crystal & space group & functional & calculated band-gap energy [eV] & expt. \\
\hline
orthorhombic SiP & Cmc21 & GW (G₀W₀@r2SCAN) & 2.09 & band gap = 1.71 eV \\
YAlS3 & Pnma & HSE06 hybrid DFT & 3.19 & - \\